First-principles data

IrPd2Sb3 in Pnma
functional: DFT (r2SCAN)
formation energy per atom: -0.4 eV per atom

Ba3Sr4O7 in Immm
functional: DFT (r2SCAN)
theoretical density: 5.46 g/cm³
E_compound − E_competing phases: 36 meV/atom
crystal binding energy relative to isolated atoms: 5.22 eV per atom

RhIrO4 in Cmmm
functional: DFT (r2SCAN)
modulus of rigidity: 107 GPa
Young's modulus: 284 GPa

anti-bixbyite Zn3N2, (111)-oriented surface
functional: DFT (r2SCAN)
γ_surf: 0.9 J m⁻²

KYTe2 in R-3m
functional: hybrid DFT (HSE06)
calculated bandgap: 2.0 eV

SrCaEr6Ir14Si14 in P4mm
functional: DFT (r2SCAN)
E_compound − E_competing phases: 5 meV/atom
N(EF): 0.33 per eV per atom

Ca2Ni3O8 in C2/m
functional: r2SCAN+U+rVV10
Wulff-averaged surface energy: 1.46 J m⁻²
largest {hkl} Wulff area fraction: 39 %
flatness of the Wulff construction: 1.04
elongation ratio of the Wulff shape: 1.21
equilibrium morphology sphericity: 0.92
formation energy of a 5 nm nanoparticle: -1.451 eV per atom

calcite-type InBO3, (10-14)-oriented surface
functional: DFT (r2SCAN)
γ_surf: 0.9 J m⁻²

Zn2Sc3In5Sn2O18 in P-1
functional: DFT (r2SCAN)
formation energy per atom: -2.3 eV per atom

LiMn11Ge11O32(CO4) in P1
functional: hybrid DFT (HSE06)
calculated bandgap: 1.9 eV

Na2Sr3NdCuZn4Si5 in P63mc
functional: r2SCAN+rVV10
modulus of rigidity: 41 GPa
Young's modulus: 97 GPa

MgSc3ZrN5 in Cm
functional: DFT (r2SCAN)
formation energy per atom: -1.9 eV per atom

Li2PtAl in F-43m
functional: DFT (r2SCAN)
atomic volume: 14 Å3/atom
lab value: volume 13.47 Å³/atom (diffraction)

Li2Ag8Pb5Mg5S20 in I-4, (211)-oriented surface
functional: DFT (r2SCAN)
remark: may be polar
γ_surf: 0.4 J m⁻²

TaNbC2 in P63/mmc
functional: DFT (r2SCAN)
formation energy per atom: -0.3 eV per atom

La2AlGeO6 in C2/m
functional: DFT (r2SCAN)
maximum on-site magnetic moment: 0.20 μ_B
magnetic polarization J: 0.00 T
unsigned degree of spin polarisation at EF: 0.00 %
energy of the lowest non-ferromagnetic order relative to the ferromagnetic state: -35 meV per magnetic atom